DFT results

## triclinic MgCoCl3I [P1]
DFT (PBEsol) results
atomic volume: 30.6 Å³ per atom

## GaAlSTeSe [P1], P1 order with 71% unlike pairs
DFT (PBEsol) results
atomic volume: 25.9 Å³ per atom

## hexagonal WGe2 [P6_222]
PET-OMAD-S (machine-learned potential) results
atomic volume: 14.9 Å³ per atom

## tetragonal ScPd2Co [P4/mmm]
MS2 results
atomic volume: 15.0 Å³ per atom

## monoclinic Ga3In2N4Sb [Cm]
DFT (PBEsol) results
atomic volume: 15.5 Å³ per atom

## cubic VTaMoIr [F-43m]
WC results
atomic volume: 15.0 Å³ per atom

## triclinic MgCdZnSe2S [P1]
SevenNet-l3i5 (machine-learned potential) results
atomic volume: 25.5 Å³ per atom

## tetragonal SrAuAl2Ge [I4mm], at 1.5 gigapascals
PET-MAD-S 1.6 (machine-learned potential) results
atomic volume: 20.5 Å³ per atom

## monoclinic In3GaAl2Sb6 [Cm], ordered Cm structure with 50% unlike-atom pairs
DFT (r2SCAN) results
atomic volume: 32.1 Å³ per atom

## cubic La3Ag3Sb4 [I-43d]
DFT (r2SCAN) results
atomic volume: 26.8 Å³ per atom

## trigonal La2Y3LuO9 [P3m1], +1.6% isotropic strain within the (10-10) plane
DFT (r2SCAN) results
atomic volume: 14.5 Å³ per atom

## C2Cl4N3P [Cmcm], at 4 GPa
HSE06+D3(BJ) results
atomic volume: 16.2 Å³ per atom

## monoclinic La4BiAs2Te [P2/m]
HSE12 results
atomic volume: 32.1 Å³ per atom

## monoclinic AgTaO3 [C2/m], at 1.5 gigapascals
CHGNet 0.3.0 (machine-learned potential) results
atomic volume: 13.7 Å³ per atom
measured: AgTaO3 (R3c) at ambient pressure: volume = 12.10 Å³/atom (diffraction)

## WNi8 [I4/mmm], +2.4% uniaxial strain along [100]
DFT (r2SCAN) results
atomic volume: 11.0 Å³ per atom

## monoclinic Ta2Te8ICl [C2]
r²SCAN+D3(BJ) results
atomic volume: 31.0 Å³ per atom